DFT results

* sodium iron oxide (Na4FeO3) (space group Cc, no. 9), neutral interstitial H atom (H_i), 48-atom cell: GW (G0W0 from r2SCAN) (remark: doubtful) computed widest gap near the Fermi level 1.220 eV
* gallium aluminum phosphide (GaAl2P3) (space group P3m1, no. 156): OFR2 computed widest gap near the Fermi level 1.726 eV, computed gap between filled and empty levels 1.726 eV
* K2Li3I5 (space group C2/m), neutral Li vacancy (6-fold site), 30-atom cell: DFT (PBEsol) (remark: doubtful: the moment doesn't fit the electron count, so bands are partly filled on this k-mesh) computed widest gap near the Fermi level 3.854 eV, computed gap between filled and empty levels 0.000 eV
* ScTaCo2Bi2 intermetallic (space group Pmn2_1, no. 31): PBEsol0 computed widest gap near the Fermi level 1.721 eV, computed gap between filled and empty levels 1.721 eV
* potassium sodium aluminum phosphide (K2NaAlP2) (space group Ibam, no. 72), substitutional Hg on the Na site (HgNa), 10% Hg: hybrid DFT (HSE06) computed widest gap near the Fermi level 1.072 eV, net spin moment of the cell 1 μB, largest spin moment on one atom 0.179 μB
* tantalum iridium oxide (TaIrO4) (space group C2/m, no. 12), neutral Ir-on-Ta antisite (IrTa), 48-atom cell: hybrid DFT (HSE06) (remark: doubtful) computed widest gap near the Fermi level 0.704 eV
* Al6PAs3Sb2 (space group P3m1, no. 156), neutral Al monovacancy (VAl) (site 6 of 6), 48-atom cell: hybrid DFT (HSE06) computed widest gap near the Fermi level 0.466 eV, computed gap between filled and empty levels 0.000 eV
* cesium silver niobium sulfide (Cs2AgNbS4) (space group P-1, no. 2), substitutional Au on the Ag site (AuAg), 1 in 4: hybrid DFT (HSE06) computed widest gap near the Fermi level 3.065 eV, computed gap between filled and empty levels 3.065 eV
* Mg2Ge2PAs3 (space group C2, no. 5): hybrid DFT (HSE06) computed widest gap near the Fermi level 1.786 eV, computed gap between filled and empty levels 1.786 eV
* Cd2YSbO6 (space group R3, no. 146): GW (G0W0 from HSE06) computed widest gap near the Fermi level 3.914 eV, computed gap between filled and empty levels 3.914 eV
* Ga7PAs5Sb (space group P1): hybrid DFT (HSE06) computed widest gap near the Fermi level 1.154 eV, computed gap between filled and empty levels 1.154 eV
* Al2Cs2P2O9 (space group P-1, no. 2): hybrid DFT (HSE06) computed widest gap near the Fermi level 6.828 eV, computed gap between filled and empty levels 6.828 eV
* double perovskite ReCoSr2O6, neutral Sr monovacancy (VSr), 30-atom cell: hybrid DFT (HSE06) (remark: doubtful) computed widest gap near the Fermi level 0.777 eV, net spin moment of the cell 8 μB, largest spin moment on one atom 2.718 μB
* Cd3Hg2Te5 (space group Cm), neutral Te-on-Hg antisite (site 2 of 2), 30-atom cell: hybrid DFT (HSE06) computed widest gap near the Fermi level 1.027 eV, computed gap between filled and empty levels 1.027 eV
* SrCuSeF (space group P4/nmm), Na substituting for Sr, 25% Na: MS-PBEl computed widest gap near the Fermi level 1.672 eV, computed gap between filled and empty levels 0.000 eV [measured: SrCuSeF (P4/nmm): optical gap = 2.8 eV (at an unstated temperature, by optical transmission, on a film)]
* Ga5InTe3Se3, neutral Se monovacancy (VSe) (site 1 of 3) in a sheet, 36-atom cell: hybrid DFT (HSE06) computed widest gap near the Fermi level 2.045 eV, computed gap between filled and empty levels 2.045 eV
* C40 tungsten disilicide: hybrid DFT (HSE06) computed widest gap near the Fermi level 0.459 eV, computed gap between filled and empty levels 0.459 eV [measured: WSi2 (hexagonal, P6222): band gap = 0.4 eV (film, resistivity vs temperature)]
* Lu3Au3Sb4 (space group I-43d): RS-DDH computed widest gap near the Fermi level 0.837 eV, computed gap between filled and empty levels 0.837 eV
* lithium barium aluminum sulfide (LiBa2AlS4) (space group P2_1/m, no. 11), substitutional P on the S site (PS) (site 1 of 3), 1 in 16: B3PW91 (remark: doubtful) computed widest gap near the Fermi level 1.867 eV
* Cd2Ge2P3As (space group C2, no. 5): r2SCAN0 computed widest gap near the Fermi level 2.201 eV, computed gap between filled and empty levels 2.201 eV
* Sn3GeSe4 (space group Pmn21), P substituting for Se (site 2 of 3), 1 in 16: hybrid DFT (HSE06) computed widest gap near the Fermi level 0.341 eV, computed gap between filled and empty levels 0.000 eV
* scandium gallium aluminum nitride (Sc3GaAl2N6) (space group Cm, no. 8), substitutional O on the N site (ON) (next to 3 Al and 1 Sc), 5.56% O: DFT (PBEsol) computed widest gap near the Fermi level 1.864 eV, computed gap between filled and empty levels 0.000 eV
* AgRb2PS4 (space group P-1, no. 2), neutral Rb monovacancy (VRb) (7-fold site), 32-atom cell: vdW-DF3-opt2 computed widest gap near the Fermi level 2.175 eV, computed gap between filled and empty levels 0.000 eV [measured: undoped AgRb2PS4 (P-1): band gap = 2.6 eV (298 K, diffuse reflectance)]
* indium gallium aluminum arsenide (In2Ga3AlAs6) (space group P2, no. 3), substitutional Sn on the Ga site (SnGa) (site 1 of 2), 1 in 6: hybrid DFT (HSE06) computed widest gap near the Fermi level 0.719 eV, computed gap between filled and empty levels 0.000 eV
* lanthanum tantalate (LaTaO4) (space group Cmc2_1, no. 36), substitutional Ir on the Ta site (IrTa), 1 in 4: r2SCANh computed widest gap near the Fermi level 1.593 eV, computed gap between filled and empty levels 1.593 eV, net spin moment of the cell 2 μB, largest spin moment on one atom 0.941 μB
* wolframite-type magnesium molybdate, substitutional Hf on the Mo site (HfMo), 1 in 4: GW (G0W0 from r2SCAN) computed widest gap near the Fermi level 2.467 eV, computed gap between filled and empty levels 1.233 eV [measured: undoped MgMoO4 (C2/m): band gap = 4.97 eV (single crystal, optical absorption edge)]
* SrCu2GeSe4 (space group Ama2), In substituting for Ge, 25% In: r2SCAN+rVV10 computed widest gap near the Fermi level 1.015 eV, computed gap between filled and empty levels 0.000 eV
* AlGaNP (space group Cm, no. 8), substitutional S on the P site (SP) (site 2 of 3), 1 in 9: hybrid DFT (HSE06) computed widest gap near the Fermi level 0.915 eV, computed gap between filled and empty levels 0.000 eV
* rubidium potassium iodide (Rb4KI5) (space group Immm, no. 71), neutral I monovacancy (VI) (site 3 of 3), 30-atom cell: r2SCAN+D4 computed widest gap near the Fermi level 3.493 eV, computed gap between filled and empty levels 0.358 eV
* Ruddlesden–Popper Ti2Sr3O7 (space group I4/mmm, no. 139), substitutional Ni on the Ti site (NiTi), 1 in 4: GAM computed widest gap near the Fermi level 0.737 eV, computed gap between filled and empty levels 0.000 eV [measured: undoped Ti2Sr3O7 (layered perovskite, I4/mmm): band gap = 3.2 eV]
* GaAl6NP6 (space group Cm), Mg substituting for Al (site 2 of 6), 1 in 18: hybrid DFT (HSE06) computed widest gap near the Fermi level 1.355 eV, computed gap between filled and empty levels 0.000 eV
* MgMo3S4 (space group P-1), Ca substituting for Mg, 1 in 4: DFT (r2SCAN) computed widest gap near the Fermi level 1.315 eV, computed gap between filled and empty levels 1.315 eV